We ran HSE on Ag6Al5Si6BO24 [P1] and found that its calculated VBM–CBM gap is 4.00 eV. When monoclinic Ba2Sc2(B2O5)(BO3)2 [P21/c] is calculated with r²SCAN, the average volume per atom is 12.3 A^3/atom. When Ba2Sc2(B2O5)(BO3)2 (C2/c) is measured, the volume is 12.30 Å³/atom (diffraction).